Computed values

## ZrTi$_3$Si$_4$ in Pmmm, orthorhombic, uniaxial [100] strain of +2%
DFT (PBEsol) results
cell volume per atom: 15 Å^3/atom

## Al$_2$AsSb in R3m, rhombohedral
PET-OMat-S (machine-learned potential) results
cell volume per atom: 27 Å^3/atom

## Y$_3$Sc$_4$GaN$_8$ in Pmmm, orthorhombic
PET-MAD-S 1.6 (machine-learned potential) results
cell volume per atom: 12 Å^3/atom

## IrRh$_2$Sn in I4/mmm, tetragonal, uniaxial [001] strain of +1.2%
r2SCAN meta-GGA results
cell volume per atom: 15 Å^3/atom

## Cu2MnSn in Cmcm
DFT (PBEsol) results
cell volume per atom: 14 Å^3/atom
experiment: Cu2MnSn (Fm-3m): volume 14.72 Å³/atom (diffraction)

## In$_4$P$_3$Sb in P3m1, trigonal
DFT (PBE) results
cell volume per atom: 29 Å^3/atom

## Mo$_3$Al$_5$ in P4/mmm, tetragonal
EAM (force field) results
cell volume per atom: 17 Å^3/atom

## Cd3SeTe2 in P-3m1, at 4.5 GPa
PET-MAD-S 1.6 (machine-learned potential) results
cell volume per atom: 25 Å^3/atom

## AlBNAs in P$\bar{6}$m2, hexagonal, -0.5% isotropic strain within the (0001) plane
PET-OMat-S+D3(BJ) (machine-learned potential) results
cell volume per atom: 15 Å^3/atom

## K$_2$PdF$_4$ in I4/mmm, tetragonal
DFT (PBE) results
cell volume per atom: 18 Å^3/atom

## delafossite PdCoO$_2$
DFT (PBE) results
cell volume per atom: 11 Å^3/atom

## TaWCN in R3m, rhombohedral
DFT (PBEsol) results
cell volume per atom: 11 Å^3/atom

## hcp Cu in P63/mmc, at 4.5 GPa
SevenNet-l3i5 (machine-learned potential) results
cell volume per atom: 11 Å^3/atom
experiment: Cu (Fm-3m) at ambient pressure: volume 11.79 Å³/atom (293 K, diffraction)

## trigonal Se in P3221
PBE+D4 results
cell volume per atom: 24 Å^3/atom
experiment: volume 27.26 Å³/atom (diffraction)

## In2PAs in R3m
DFT-LDA results
cell volume per atom: 26 Å^3/atom

## Ru4CuAl5 in P-6m2
DFT-LDA results
cell volume per atom: 13 Å^3/atom